1. SrNi2As2 (P-3m1): DFT (PBEsol) ρλ along the c-axis 19.48 10⁻¹⁶ Ω m²
2. InCsBr2 (R-3m, no. 166): DFT (PBEsol) single-crystal elastic constant C33 19.93 GPa, single-crystal elastic constant C44 11.39 GPa, Poisson's ratio (Hill) 0.342, longitudinal sound speed in the polycrystalline material 2.409 km/s, aggregate shear-wave velocity V_S 1.182 km/s, θ_D^el 115.4 K
3. ScGaAlN3 (P3m1): mBJ conduction-band effective mass 0.62 m₀
4. Li5HF4 (R-3m, no. 166), +3% isotropic strain within the (0001) plane: DFT (PBEsol) ε(0) 11.9
5. Ca2BiSbO6 (R3): DFT (PBEsol) Hill shear modulus 52.10 GPa, Hill Young's modulus E_H 136.8 GPa, single-crystal elastic constant C11 218.6 GPa, single-crystal elastic constant C12 108.8 GPa, single-crystal elastic constant C13 86.81 GPa, single-crystal elastic constant C33 138.8 GPa
6. Sn2CuNiCo (P3m1, no. 156), at the lattice parameters of CoNiCuAl2: DFT (LDA) average DOS within approximately ±0.2 eV of the Fermi level 0.420 states/eV per atom
7. Sc3P2Se (Immm, no. 71), at the lattice parameters of Sc3As2Se: DFT (r2SCAN) average nearest-neighbour interatomic distance 2.674 Å, mean P-site bond distance (CN = 6) 2.701 Å
8. NbHfLaO6 (P-31c, no. 163), biaxially strained by +1% in the (0001) plane, cell otherwise fixed: r2SCAN+D3(BJ)-ATM lowest zone-center optical phonon frequency (negative if imaginary) 66.11 cm⁻¹, ⟨ε_∞⟩ 4.314, direction-averaged n(0) 2.077, optical birefringence (extraordinary minus ordinary) -0.193
9. GaInB2Sb4 (Amm2, no. 38): DFT (r2SCAN) lowest zone-center optical phonon frequency (negative if imaginary) 24.52 cm⁻¹
10. Ga2Pd (Fm-3m, no. 225): MACE-MPA-0 (machine-learned potential) E_f -0.45 eV/atom
11. ZnHgCd2Se4 (R3m, no. 160): DFT (PBEsol) (remark: without LO-TO splitting) highest-frequency Γ mode without LO–TO splitting 218 cm⁻¹
12. SnZnPb3Te5 (R3m, no. 160): DFT (PBEsol) lowest zone-center optical phonon frequency (negative if imaginary) 27.27 cm⁻¹
13. HfPdNiCu (Pmmm): DFT (PBEsol) E_f -0.37 eV/atom
14. LiYAuIn (F-43m): RPA@r2SCAN E_f -0.67 eV/atom
15. NbHf2CN (R3m, no. 160): DFT (PBEsol) lowest zone-center optical phonon frequency (negative if imaginary) 101.0 cm⁻¹, ab-plane electron-phonon resistivity at 300 K 60.68 μΩ-cm, phonon-induced electrical resistivity in the c direction at 300 K 42.40 μΩ-cm, electron-phonon mass enhancement parameter λ 0.324, electronic mean free path ℓ at 300 K 6.158 nm
16. AuRb2Br (Fm-3m, no. 225): vdW-DF3-opt2 single-crystal elastic constant C44 9.68 GPa, Poisson's ratio (Hill) 0.240, longitudinal sound speed in the polycrystalline material 2.389 km/s, aggregate shear-wave velocity V_S 1.397 km/s, θ_D^el 142.2 K
17. Au2CaSi (R-3m, no. 166): DFT (PBEsol) K_0 74 GPa
18. CaO2 (C2/c, no. 15): DFT (r2SCAN) (remark: without LO-TO splitting) highest-frequency Γ mode without LO–TO splitting 893 cm⁻¹
19. Ti2Sn (I4/mmm), +2.4% shear strain between [001] and [100]: DFT (r2SCAN) lowest zone-center optical phonon frequency (negative if imaginary) 189.7 cm⁻¹
20. Al3In2N5 (R-3m, no. 166), +2% uniaxial strain parallel to [11-20]: PET-OMAD-S (machine-learned potential) average κ_L at 300 K 8.005 W/(m K), phonon thermal conductivity κ_ph in the plane normal to c at 300 K 9.117 W/(m K), κ_ph ∥ c at 300 K 5.782 W/(m K), isotopically pure lattice thermal conductivity κ_pure at 300 K, averaged over x, y and z 8.011 W/(m K)
21. L10 MnPt, -1.6% uniaxial strain parallel to [001]: hybrid DFT (HSE06) theoretical bandgap 0.00 eV [experiment: unstrained MnPt (P4/mmm): band gap = 0 eV (metallic, no gap)]
22. CuAg2Mg (I4/mmm, no. 139), +1.2% isotropic strain within the (110) plane: EAM (force field) strain energy E_s 2.325 meV per atom, ⟨σ_∥⟩ (tension positive) 1.791 GPa
23. In2CdCu2Se5 (Cm, no. 8): MACE-MPA-0+D3(BJ) (machine-learned potential) Hill shear modulus 16.30 GPa, Hill Young's modulus E_H 44.62 GPa, Poisson's ratio (Hill) 0.369, longitudinal sound speed in the polycrystalline material 3.712 km/s, aggregate shear-wave velocity V_S 1.693 km/s, θ_D^el 193.7 K
24. BiZnSrNa (F-43m, no. 216): hybrid DFT (HSE06) conduction-band effective mass 0.19 m₀
25. BaMg2N2 (P-3m1): DFT (PBEsol) theoretical E_g^dir 1.328 eV
26. Ge2SSe3 (Pmn21, no. 31): rev-vdW-DF2 cell volume per atom 22.5 Å3/atom
27. Al6WMoTi4 (C2/m, no. 12), +0.8% uniaxial strain parallel to [010]: r2SCAN+SOC average DOS within approximately ±0.4 eV of the Fermi level 0.578 states/eV per atom, strain energy E_s 0.372 meV per atom, axial stress under uniaxial loading (tensile positive) 1.213 GPa
28. AlCo2Ge2 (P-3m1, no. 164), -1% isotropic strain within the (0001) plane: hybrid DFT (HSE06) lowest zone-center optical phonon frequency (negative if imaginary) 162.7 cm⁻¹
29. Nb2MnRu (Fm-3m): PET-OMat-S (machine-learned potential) K_0 206 GPa
30. Ru2SrO6 (P-31m, no. 162), -3% isotropic strain within the (0001) plane: PBE0 (remark: doubtful) theoretical bandgap 0.91 eV [experiment: unstrained Ru2SrO6 (P-31m): band gap = 0.4 eV (single crystal, 10 K, Ru L3 RIXS)]
31. CoFBr (P21/m, no. 11): hybrid DFT (HSE06) theoretical bandgap 3.52 eV
32. BaCa2Zn2 (Cmmm): MACE-MPA-0 (machine-learned potential) (remark: doubtful: it relaxed to a cell whose proportions differ from the given one's by over 8%) K_0 19 GPa